Formula, Space group, Case, Theory, Result, experiment
Al2O3, #33, -2% biaxial strain in the (001) plane, DFT-PBEsol, electron effective mass 0.38 m_e, -
PbSnO2, #129, -, HSE06@PBE, calculated minimum direct band gap 2.387 eV, -
rock-salt NaF, Fm-3m, -0.75% biaxial strain in the (111) plane, GW (G₀W₀@PBE), calculated minimum direct band gap 10.69 eV, unstrained NaF (Fm-3m): band gap = 11.5 eV
CuInTe2, #166, -, PET-OMat-S (machine-learned potential), Hill shear modulus 18.79 GPa; modulus of elasticity (Hill average) 50.81 GPa; elastic constant C11 75.16 GPa; elastic constant C12 49.08 GPa; elastic constant C13 45.48 GPa; elastic constant C33 84.31 GPa, "CuInTe2 (chalcopyrite, I-42d): Young's modulus = 64 GPa (ultrasound)"
SnGePb6, #111, -, TPSS, density of states N(E) averaged over approximately EF ± 0.2 eV 0.247 states/eV per atom, -
GaAl5P3Sb3, #8, +1% uniaxial strain along [010], DFT (LDA), atomic volume 24.3 Å³ per atom, -
SrHfO3, #74, -1.5% biaxial strain in the (001) plane, WC, E_strain 5.964 meV atom⁻¹; mean in-plane stress (negative in compression) -4.772 GPa, -
AlB2-type TiB2, #191, -, DFT-PBEsol, elastic constant C33 480.4 GPa; elastic constant C44 273.4 GPa; ν (Hill average) 0.119; longitudinal sound velocity vl (polycrystalline) 11.69 km s⁻¹; S-wave velocity of the polycrystalline material 7.689 km s⁻¹; θD from elastic constants 1233 K, "C33 = 432 GPa (single crystal, dynamic resonance), C44 = 263.2 GPa (single crystal, 300 K, rectangular parallelepiped resonance), Poisson's ratio = 0.11 (298 K), longitudinal speed of sound = 11.3 km/s (ceramic, ultrasonic velocity), transverse speed of sound = 7431 m/s (ceramic), Debye temperature = 1217 K (from elastic constants, resonant ultrasound spectroscopy)"
AgP2, P21/c, -, HSE06@PBE, calculated minimum direct band gap 1.342 eV, -
Ag3Cu3Bi2, #25, +1.5% biaxial strain in the (001) plane, vdW-DF-cx, atomic volume 18.3 Å³ per atom, -
cubic perovskite BaSnO3, -, -1.5% uniaxial strain along [001], PBE+SOC, E_strain 2.475 meV atom⁻¹; uniaxial normal stress (compression negative) -3.523 GPa, -
GeSnO3, #221, -, DFT-PBE, calculated minimum direct band gap 2.439 eV, -